Simulation summary

formula, symmetry, case, method, remark, result, observed
VIrRh, "P63/mmc, hexagonal", -, DFT-HSE06, -, bulk elastic modulus 312 GPa, -
CdV2O6 (cadmium metavanadate), "C2/m, monoclinic", using the ZnV2O6 cell parameters, DFT-PBEsol, doubtful, frequency of the lowest Γ-point optical mode (negative values denote imaginary frequencies) 78.75 cm-1, -
Sr4BrCl7, "Pm, monoclinic", -, DFT-HSE06, -, computed bandgap 6.40 eV, -
Al3P2Sb, Imm2, -, DFT-HSE06, -, computed smallest direct gap 1.310 eV, -
Cu2HgSnSe2STe, "Cm, monoclinic", -, r²SCAN+SOC, -, V/N 25.0 Å³ per atom, -
La4CuIn3, "Pmm2, orthorhombic", uniaxial [010] strain of +0.5%, DFT-PBEsol, -, mean density of states in a window of roughly ±0.2 eV centred on EF 1.039 states/eV per atom; elastic strain energy 0.052 meV per atom; uniaxial stress σ (positive in tension) 0.131 GPa, -
Cu2ZnCl4, "I-42m, tetragonal", -, PET-OMat-S (machine-learned potential), -, frequency of the lowest Γ-point optical mode (negative values denote imaginary frequencies) 43.76 cm-1, -
CdMg3S4, "Pmm2, orthorhombic", -, AM05, -, V/N 23.7 Å³ per atom, -
Sn2Ge2STe3, "R3m, rhombohedral", +1.5% equibiaxial strain in (0001), PET-OMat-S (machine-learned potential), -, elastic strain energy 2.319 meV per atom; average in-plane stress (tensile positive) 0.846 GPa, -
Ti2PtRuSi2, "Pmn21, orthorhombic", -, DFT-r2SCAN, -, mean density of states in a window of roughly ±0.4 eV centred on EF 0.627 states/eV per atom, -
CaZnGa2Al, "I-4m2, tetragonal", +1.5% equibiaxial strain in (001), DFT-r2SCAN, -, lattice strain Δd/d0 of the (001) planes -0.634 %, -
Ta2NbW3, "Cmmm, orthorhombic", -, MACE-MPA-0 (machine-learned potential), -, V/N 17.0 Å³ per atom, -
rutile tin dioxide, -, -, DFT-PBEsol, without LO-TO splitting, ω_max(Γ) 733 cm-1, "highest zone-centre phonon 773 cm⁻¹ (rutile (cassiterite), Raman)"
MgPtPdSi, Pmmm, on the lattice of MgPtPdGe, SCAN, -, mean density of states in a window of roughly ±0.2 eV centred on EF 0.434 states/eV per atom; mean Fermi velocity ⟨vF⟩ 6.514 10⁵ m/s, -
BiInO3, R3c, -, DFT-r2SCAN, -, V/N 14.5 Å³ per atom, BiInO3 (Pna21): volume 13.99 Å³/atom (diffraction)
BaYAgS2Te, "Cmcm, orthorhombic", -, DFT-r2SCAN, doubtful, static dielectric constant 15.7, -